Lattice constant c, by material and method

### UFeAl (P-62m)
| source | value | notes |
|---|---|---|
| DFT-PBEsol | 3.963 Å | calculated |
| lab | 3.981 Å | Fe2P type |

### LiBa4Ta3O12 (P63mc)
| source | value | notes |
|---|---|---|
| DFT-HSE06 | 19.14 Å | calculated |
| PBE0 | 19.13 Å | calculated |
| DFT-PBEsol | 19.03 Å | calculated |
| DFT (LDA) | 18.83 Å | calculated |
| DFT-PBE | 19.29 Å | calculated |
| lab | 19.085 Å | diffraction |

### YbNi4B (P6/mmm)
| source | value | notes |
|---|---|---|
| DFT-PBEsol | 6.815 Å | calculated |
| lab | 6.929 Å | 298 K |
| lab | 6.928 Å | 298 K |

### PrAuPb (P63/mmc)
| source | value | notes |
|---|---|---|
| DFT-PBE | 7.603 Å | calculated |
| lab | 7.681 Å | CaIn2 type, X-ray powder diffraction |

### AgCrSe2 (R3m)
| source | value | notes |
|---|---|---|
| DFT-r2SCAN | 21.09 Å | calculated |
| DFT-PBEsol | 20.68 Å | calculated |
| DFT-PBE | 21.08 Å | calculated |
| lab | 21.21 Å | 300 K, diffraction |
| lab | 21.233 Å | hexagonal delafossite-type, polar R3m, 300 K, hexagonal setting, powder X-ray diffraction |

### PrNi9In2 (P4/mbm)
| source | value | notes |
|---|---|---|
| DFT-PBE | 4.874 Å | calculated |
| lab | 4.871 Å | YNi9In2 type |

### PrBi2O4Cl (P4/mmm)
| source | value | notes |
|---|---|---|
| DFT-PBEsol | 8.779 Å | calculated |
| lab | 9.002 Å | diffraction |

### Pd5AlI2 (I4/mmm)
| source | value | notes |
|---|---|---|
| PBE+D3(BJ) | 19.41 Å | calculated |
| lab | 19.469 Å | tetragonal van der Waals layered, single crystal, 101 K, single-crystal X-ray diffraction |